Crystal & Space group & Case & Functional & Remark & Result & experiment \\
\hline
TaSSe & P63mc & - & DFT-r2SCAN & - & density of states within about 0.2 eV of the Fermi level 0.766 states/eV per atom & - \\
TiWO5 & Amm2 & +3.6% biaxial strain in the (001) plane, other dimensions held & DFT-PBE & doubtful: the average over energy may be far from the value at the Fermi level itself, and can even change the other way & density of states within about 0.2 eV of the Fermi level 0.080 states/eV per atom & - \\
CaSb$_2$Zr & R-3m & - & DFT-PBEsol & - & density of states within about 0.2 eV of the Fermi level 0.254 states/eV per atom; mean Fermi velocity 5.863 10⁵ m/s & - \\
NiPt & R-3m & +2.4% [0001] uniaxial strain & DFT (LDA) & - & density of states within about 0.2 eV of the Fermi level 1.628 states/eV per atom; mean Fermi velocity 3.213 10⁵ m/s; spin polarisation near the Fermi level -60.92 %; largest spin moment on one atom 0.731 μB & unstrained Ni0.5Pt0.5 (alloy, Fm-3m): ordered moment = 0.28 μB (for Ni, magnetic diffuse neutron scattering) \\
BrNTi$_2$ & P-6m2 & (0001) biaxial strain, ε = +1% & DFT-PBEsol & - & density of states within about 0.2 eV of the Fermi level 0.588 states/eV per atom; mean Fermi velocity 2.964 10⁵ m/s; energy relative to the unstrained cell 2.947 meV/atom; mean in-plane stress, positive in tension 3.534 GPa & - \\
Ag$_2$BrCl$_3$Cu$_2$ & Pmm2 & - & PBE+D3 & doubtful & density of states within about 0.2 eV of the Fermi level 0.066 states/eV per atom & - \\
PbOsAs2 & R3m & at 4 GPa & LDA (VWN) & - & density of states within about 0.2 eV of the Fermi level 0.706 states/eV per atom; mean Fermi velocity 4.378 10⁵ m/s & - \\
Al$_2$CoRu & I4/mmm & +1% [100] uniaxial strain & PW91 & doubtful & density of states within about 0.2 eV of the Fermi level 0.538 states/eV per atom & - \\
FeMnPt & P3m1 & - & DFT-PBE & not the ground state & density of states within about 0.2 eV of the Fermi level 0.737 states/eV per atom; mean Fermi velocity 3.941 10⁵ m/s; spin polarisation near the Fermi level -36.31 %; largest spin moment on one atom 3.660 μB & - \\
zinc-blende GeSn & - & +1% [111] uniaxial strain & RPBE & - & density of states within about 0.2 eV of the Fermi level 0.049 states/eV per atom & - \\
GeSSe & P3m1 & - & r2SCAN+D3(BJ) & - & density of states within about 0.2 eV of the Fermi level 0.150 states/eV per atom & - \\
GeSn$_7$ & P-43m & (110) biaxial strain, ε = +1.5% & DFT-PBE & - & density of states within about 0.2 eV of the Fermi level 0.107 states/eV per atom; energy relative to the unstrained cell 3.676 meV/atom; mean in-plane stress, positive in tension 1.114 GPa & - \\
Pb$_3$Si$_3$Sn$_2$ & P3m1 & - & RPBE & - & density of states within about 0.2 eV of the Fermi level 0.152 states/eV per atom & - \\
AlIr$_4$Ti & F-43m & in the TiCo$_4$Al lattice & r2SCAN+rVV10 & - & density of states within about 0.2 eV of the Fermi level 0.533 states/eV per atom & - \\
ZrSe2 & Fm-3m & - & DFT (LDA) & doubtful & density of states within about 0.2 eV of the Fermi level 0.535 states/eV per atom & - \\
elemental selenium & Pmma & - & DFT (LDA) & - & density of states within about 0.2 eV of the Fermi level 0.499 states/eV per atom & - \\
ZrTe2 & P-3m1 & - & WC & - & density of states within about 0.2 eV of the Fermi level 0.342 states/eV per atom; mean Fermi velocity 5.382 10⁵ m/s & - \\
niobium mononitride & P6$_3$mc & - & DFT-PBE & - & density of states within about 0.2 eV of the Fermi level 0.305 states/eV per atom; mean Fermi velocity 3.350 10⁵ m/s & - \\
In$_2$PbSnSr$_2$ & P3m1 & in the Sr$_2$In$_2$GaPb lattice & DFT-PBEsol & - & density of states within about 0.2 eV of the Fermi level 0.313 states/eV per atom & - \\
BaAu2Se2 & I4/mmm & - & DFT (LDA) & doubtful & density of states within about 0.2 eV of the Fermi level 0.037 states/eV per atom & - \\
Nb$_2$O$_6$PbSn & P4/mmm & - & PW91 & - & density of states within about 0.2 eV of the Fermi level 0.414 states/eV per atom & - \\
TaNbRu2 & P4/mmm & -0.8% biaxial strain in the (001) plane & rev-vdW-DF2 & - & density of states within about 0.2 eV of the Fermi level 0.853 states/eV per atom; mean Fermi velocity 4.143 10⁵ m/s & - \\
Bi$_2$InN$_3$ & Immm & - & WC & - & density of states within about 0.2 eV of the Fermi level 0.098 states/eV per atom & - \\
cubic Laves phase V$_2$Zr & - & - & revPBE & - & density of states within about 0.2 eV of the Fermi level 1.862 states/eV per atom & - \\
Co3NiSi4 & R3 & - & LAK & - & density of states within about 0.2 eV of the Fermi level 0.382 states/eV per atom & - \\
Bi$_2$ClEuO$_4$ & P4/mmm & in the EuBi$_2$O$_4$Br lattice & DFT-PBE & - & density of states within about 0.2 eV of the Fermi level 0.542 states/eV per atom; spin polarisation near the Fermi level 100 %; largest spin moment on one atom 6.014 μB & - \\
Mn$_3$Sc$_3$Sn$_2$ & P-6m2 & - & DFT-PBEsol & - & density of states within about 0.2 eV of the Fermi level 0.837 states/eV per atom; spin polarisation near the Fermi level -35.23 %; largest spin moment on one atom 3.237 μB & - \\
GaTi$_2$ & P6$_3$/mmc & at 5 GPa & DFT-PBE & - & density of states within about 0.2 eV of the Fermi level 1.065 states/eV per atom & - \\
Si4Ge3C & P-43m & +2% biaxial strain in the (111) plane & DFT-PBEsol & doubtful & density of states within about 0.2 eV of the Fermi level 0.071 states/eV per atom & - \\
N$_2$NbTi & C2/m & - & AM05 & - & density of states within about 0.2 eV of the Fermi level 0.408 states/eV per atom & - \\
tungsten monocarbide & P6$_3$mc & - & DFT-PBE & - & density of states within about 0.2 eV of the Fermi level 0.413 states/eV per atom & - \\
Cd$_5$SeTe$_4$ & I4/mmm & at 2 GPa & DFT-r2SCAN & - & density of states within about 0.2 eV of the Fermi level 0.349 states/eV per atom & - \\